Calculated properties

BaSr6PbBe4Ti7O26 (Cm), gap: HSE06, wavelength: 589, thickness: 500 | r2SCAN with independent particles and HSE06's gap, where absorption reaches 1 per μm (remark: by direct transitions alone, 0.66 eV above the indirect gap) | photon energy at which absorption reaches 1 per μm 3.90 eV
tetragonal Cu₂HgO₂ (P4₁2₁2) | r2SCAN+U | shear modulus 13 GPa | Young's modulus 37 GPa
rhombohedral Hg₃UO₆ (R3̄) | r2SCAN | net moment 0.00 μB per atom
tetragonal ordered SiSe₁.₂S₀.₈ (I4̄) | r2SCAN | shear modulus 7 GPa | Young's modulus 17 GPa
trigonal Tl₂V₃O₇ (P31c) | r2SCAN+U (remark: the magnetic order is undecided) | net moment 0.25 μB per atom
orthorhombic CaNi₂O₄ (Pbcm), (100) slab | r2SCAN | ionization potential 3.41 eV
monoclinic Pt₆SbS₁₁ (P2/m) | HSE06 | computed band gap 0.91 eV
rhombohedral MgIn₂S₄ (R3̄m) | TASK | computed excess of the least direct gap over the band gap in TASK 0.26 eV
cubic Pb₂AlTaO₆ (Fm3̄m) | HSE06 | computed least direct gap 3.76 eV | computed band gap with spin-orbit coupling 3.37 eV
SrIrO3 (R-3), (0001) surface | r2SCAN | surface energy 0.56 J/m²
monoclinic KNa₅AlAs₃ (P2₁/c) | r2SCAN | density 2.67 g/cm³ | energy above competing phases 52 meV/atom | cohesive energy 2.43 eV/atom
trigonal CaHf₂CoNiBi₃ (P3m1), temperature: 300 | Boltzmann equation in PET-MAD, on a structure that the potential relaxed and DFT didn't | mean lattice thermal conductivity at 300 K by the Boltzmann equation in a learned potential 4.17 W/(m K) | lattice thermal conductivity in its best direction at 300 K by the Boltzmann equation in a learned potential 4.86 W/(m K) | lattice thermal conductivity in its worst direction at 300 K by the Boltzmann equation in a learned potential 2.79 W/(m K) | ratio of the best direction's lattice thermal conductivity to the worst's at 300 K by the Boltzmann equation in a learned potential 1.74 | mean lattice thermal conductivity with one isotope of each element at 300 K by the Boltzmann equation in a learned potential 4.20 W/(m K) | mean width of the phonons, as a share of their frequency, at 300 K by the Boltzmann equation in a learned potential 0.90 %
monoclinic Li₂GaGeO₃N (P2₁) | G0W0 from r2SCAN | electrons' onset of fast impact ionisation by G0W0 12.5 eV | computed band gap by G0W0, as the ionisation rates use it 5.62 eV | holes' onset of fast impact ionisation by G0W0 11.9 eV | lifetime of electrons 15 eV above the conduction bottom by G0W0 3.26 fs
rhombohedral NaMo₃Tc₃Te₃Se₃S₂ (R3) | r2SCAN+rVV10 | density 6.56 g/cm³ | energy above competing phases -15 meV/atom | cohesive energy 4.72 eV/atom
triclinic FeVO₄ | r2SCAN+U | largest atomic moment 3.99 μB | magnetisation 0.00 T | lead of parallel spins over the best other order -10 meV per magnetic atom [expt.: ordered moment 4.51 μB (for Fe, the largest of three sites, along the ellipse's major axis, at 2 K, by neutron diffraction)]
CdZnSb2 (Pca21), temperature: 300 | r2SCAN+rVV10 | lattice thermal conductivity in its best direction at 300 K by the Boltzmann equation in r2SCAN 1.66 W/(m K) | mean lattice thermal conductivity with one isotope of each element at 300 K by the Boltzmann equation in r2SCAN 1.52 W/(m K) | share of the heat-carrying phonons' scattering that is by four-phonon collisions at 300 K by the Boltzmann equation in r2SCAN 11.7 % | free path beyond which half of the heat is carried at 300 K by the Boltzmann equation in r2SCAN 88.2 nm | lattice thermal conductivity along a at 300 K by the Boltzmann equation in r2SCAN 1.66 W/(m K) | lattice thermal conductivity along b at 300 K by the Boltzmann equation in r2SCAN 1.46 W/(m K)
rhombohedral ordered LaGa₀.₅Al₀.₅O₃ (R3̄) | HSE06 | energy of formation -3.12 eV per atom
YIrTeS2 (Pnma) | r2SCAN | energy of formation -1.16 eV per atom
orthorhombic FeAsO₄ (Pbcn), temperature: 300 | r2SCAN+U (remark: without scattering by spins) | lattice thermal conductivity in its best direction at 300 K by the Boltzmann equation in r2SCAN+U 13.61 W/(m K) | mean lattice thermal conductivity with one isotope of each element at 300 K by the Boltzmann equation in r2SCAN+U 12.03 W/(m K) | lattice thermal conductivity along a at 300 K by the Boltzmann equation in r2SCAN+U 11.01 W/(m K) | lattice thermal conductivity along b at 300 K by the Boltzmann equation in r2SCAN+U 11.34 W/(m K) | lattice thermal conductivity along c at 300 K by the Boltzmann equation in r2SCAN+U 13.61 W/(m K)
hexagonal CaAsPO₆ (P6̄c2) | r2SCAN | volume 10.8 Å³ per atom
trigonal SrI₂·6H₂O (P321), (101̄1) slab | r2SCAN+rVV10 | surface energy 0.24 J/m²
triclinic Li₃Sc₃Mo₄S₁₄ (P1), (001) slab | r2SCAN (remark: may be polar) | surface energy 0.06 J/m²
cubic Ca₂Pd₆Be (Fm3̄m) | r2SCAN | density 8.18 g/cm³ | energy above competing phases -12 meV/atom | cohesive energy 4.27 eV/atom | states at Fermi level 0.26 per eV per atom
orthorhombic ZnSiN₂ | a fit to the RPA's screening (on r2SCAN's bands) | inverse range of the screening 1.45 Å⁻¹
triclinic In₂Sb(PF₆)₂Cl₃ (P1) | HSE06 | computed band gap 4.62 eV
orthorhombic MgGaAlO₄ (Imma), temperature: 300 | Boltzmann equation in r2SCAN | mean lattice thermal conductivity at 300 K by the Boltzmann equation in r2SCAN 40.28 W/(m K) | lattice thermal conductivity in r2SCAN at 300 K in the worst direction 38.3 W/(m K) | ratio of the best direction's lattice thermal conductivity to the worst's at 300 K by the Boltzmann equation in r2SCAN 1.09 | mean width of the phonons, as a share of their frequency, at 300 K by the Boltzmann equation in r2SCAN 0.70 % | share of the lattice thermal conductivity that is tunnelling between modes at 300 K by the Boltzmann equation in r2SCAN 1.59 %
Y5Si3B (P63/mcm) | r2SCAN | density 4.42 g/cm³ | energy above competing phases 166 meV/atom | cohesive energy 5.15 eV/atom | states at Fermi level 0.78 per eV per atom
Y5Ge2O12 (C2/m) | r2SCAN | density 5.38 g/cm³ | energy above competing phases 36 meV/atom | cohesive energy 6.44 eV/atom | states at Fermi level 0.44 per eV per atom
orthorhombic PbCdSiS₄ (Fdd2), temperature: 300 | Boltzmann equation in PET-MAD, on a structure that the potential relaxed and DFT didn't | mean lattice thermal conductivity at 300 K by the Boltzmann equation in a learned potential 0.44 W/(m K) | lattice thermal conductivity in its best direction at 300 K by the Boltzmann equation in a learned potential 0.46 W/(m K) | lattice thermal conductivity in its worst direction at 300 K by the Boltzmann equation in a learned potential 0.42 W/(m K) | ratio of the best direction's lattice thermal conductivity to the worst's at 300 K by the Boltzmann equation in a learned potential 1.11 | mean lattice thermal conductivity with one isotope of each element at 300 K by the Boltzmann equation in a learned potential 0.44 W/(m K) | mean width of the phonons, as a share of their frequency, at 300 K by the Boltzmann equation in a learned potential 4.93 %
trigonal MnCo₂Al₃ (P3̄m1) | r2SCAN | shear modulus 84 GPa | Young's modulus 214 GPa
cubic Zn₃CoTe₄ (P4̄3m) | r2SCAN+rVV10 | largest atomic moment 2.31 μB | magnetisation 0.00 T | lead of parallel spins over the best other order -42 meV per magnetic atom
orthorhombic PbBi₂Te₂Se₂ (Pnma), (001) slab | r2SCAN+rVV10 | ionization potential 5.30 eV